Mg2 N4 Si1 Sn1 (I-4, #82), (001) biaxial strain, ε∥ = -1.5% / HSE06 / theoretical max. energy gap near EF: 3.515 eV / theoretical electronic gap between occupied and empty levels: 3.515 eV
Rb4 S1 Se1 (R-3m, #166) / DD-r2SCANH / theoretical max. energy gap near EF: 4.040 eV / theoretical electronic gap between occupied and empty levels: 4.040 eV
rubidium hexachlorotellurate (I4/m, #87) / HSE06 / theoretical max. energy gap near EF: 3.378 eV / theoretical electronic gap between occupied and empty levels: 3.378 eV [expt.: Rb2TeCl6 (Fm-3m): optical gap = 2.38 eV (300 K, diffuse reflectance)]
barium zirconate (I4/mcm, #140), bismuth-on-zirconium substitution, on 1 of 8 sublattice sites / r2SCAN (remark: doubtful: the moment doesn't fit the electron count, so bands are partly filled on this k-mesh) / theoretical max. energy gap near EF: 1.331 eV / theoretical electronic gap between occupied and empty levels: 0.000 eV [expt.: undoped BaZrO3 (perovskite, Pm-3m): band gap = 5.0 eV (powder, optical spectroscopy)]
Al2 As3 Ga2 P1 (Amm2, #38) / HSE06 / theoretical max. energy gap near EF: 1.968 eV / theoretical electronic gap between occupied and empty levels: 1.968 eV
Mg1 S5 Se1 Zn5 (P3m1, #156) / HSE06 / theoretical max. energy gap near EF: 2.774 eV / theoretical electronic gap between occupied and empty levels: 2.774 eV
indium gallium antimonide In3Ga5Sb8 (Pmm2, #25), tellurium-on-antimony substitution (site 2 of 6), on 1 of 16 sublattice sites / HSE06 / theoretical max. energy gap near EF: 0.232 eV / theoretical electronic gap between occupied and empty levels: 0.000 eV
zirconium tin sulfide ZrSnS4 (C2/m, #12), neutral oxygen in an interstitial position, calculated in a cell of 36 atoms / HSE06+D3(BJ) / theoretical max. energy gap near EF: 1.911 eV / theoretical electronic gap between occupied and empty levels: 1.911 eV
As1 Br5 Cs2 (I4mm, #107), neutral bromine vacancy (site 2 of 2), calculated in a cell of 32 atoms / HSE06 / theoretical max. energy gap near EF: 2.278 eV / theoretical electronic gap between occupied and empty levels: 2.278 eV / net spin magnetization integrated over the cell: 1 Bohr magnetons / maximum site-projected spin moment: 0.555 Bohr magnetons
barium tin oxide BaSn2O3 (C2, #5) / LDA / theoretical max. energy gap near EF: 1.664 eV / theoretical electronic gap between occupied and empty levels: 1.664 eV
Cs2NaErF6 (I4/mmm), K substituting for Cs, 1 in 6 / PBEsol (remark: not the ground state; doubtful: a reported test of magnetic order or of stability may not show what is said of it) / theoretical max. energy gap near EF: 0.388 eV / theoretical electronic gap between occupied and empty levels: 0.000 eV
MgZrF6 (Fm-3m), Hf substituting for Zr, 1 in 4 / HSE06 / theoretical max. energy gap near EF: 9.234 eV / theoretical electronic gap between occupied and empty levels: 9.234 eV
C4 Ge1 Si4 Sn1 (I-4, #82), neutral silicon vacancy, calculated in a cell of 40 atoms / r2SCAN+rVV10 / theoretical max. energy gap near EF: 0.726 eV / theoretical electronic gap between occupied and empty levels: 0.726 eV
baddeleyite-type TiO2 (P21/c), Fe substituting for Ti, 1 in 16 / HSE06 / theoretical max. energy gap near EF: 2.036 eV / theoretical electronic gap between occupied and empty levels: 2.036 eV / net spin magnetization integrated over the cell: 4 Bohr magnetons / maximum site-projected spin moment: 3.425 Bohr magnetons [expt.: TiO2 (TiO2(B)): band gap = 3.0 eV (n-type)]
V2Ti2O7 (C2/m) / r2SCAN0 / theoretical max. energy gap near EF: 3.990 eV / theoretical electronic gap between occupied and empty levels: 3.990 eV / maximum site-projected spin moment: 1.668 Bohr magnetons
Ga6AlP3As4 (Imm2), Zn substituting for Ga (site 1 of 6), 1 in 12 / LDA / theoretical max. energy gap near EF: 1.075 eV / theoretical electronic gap between occupied and empty levels: 0.000 eV
melilite-type Ba2FeGe2O7, neutral oxygen vacancy (next to 1 Ge), calculated in a cell of 48 atoms / PBEsol / theoretical max. energy gap near EF: 1.176 eV / theoretical electronic gap between occupied and empty levels: 0.151 eV
silver thiophosphate (Pmn21, #31) / TPSSh / theoretical max. energy gap near EF: 1.992 eV / theoretical electronic gap between occupied and empty levels: 1.992 eV [expt.: band gap = 2.43 eV (powder, diffuse reflectance)]
KNa2AsI6 (R3) / LC-ωPBE / theoretical max. energy gap near EF: 7.957 eV / theoretical electronic gap between occupied and empty levels: 7.957 eV
ZrNbO4F (P2221), La substituting for Zr, 1 in 4 / HSE06 (remark: doubtful: the moment doesn't fit the electron count, so bands are partly filled on this k-mesh) / theoretical max. energy gap near EF: 4.519 eV / theoretical electronic gap between occupied and empty levels: 0.000 eV / net spin magnetization integrated over the cell: 0.500 Bohr magnetons / maximum site-projected spin moment: 0.076 Bohr magnetons
Al6 As2 P3 Sb1 (Cm, #8) / HSE06 / theoretical max. energy gap near EF: 1.538 eV / theoretical electronic gap between occupied and empty levels: 1.538 eV
Ge5 Hf1 N8 (R-3m, #166), oxygen-on-nitrogen substitution (next to 4 Ge), on 1 of 16 sublattice sites / HSE06 / theoretical max. energy gap near EF: 1.468 eV / theoretical electronic gap between occupied and empty levels: 0.000 eV
S2 Se4 Sn2 Ti1 (Cm, #8), phosphorus-on-selenium substitution (site 1 of 4), on 1 of 12 sublattice sites / HSE06+D3(BJ) / theoretical max. energy gap near EF: 0.625 eV / theoretical electronic gap between occupied and empty levels: 0.000 eV
sodium barium iridium hydride NaBaIrH6 (F-43m, #216), cadmium-on-iridium substitution, on 1 of 4 sublattice sites / TASK / theoretical max. energy gap near EF: 2.955 eV / theoretical electronic gap between occupied and empty levels: 0.000 eV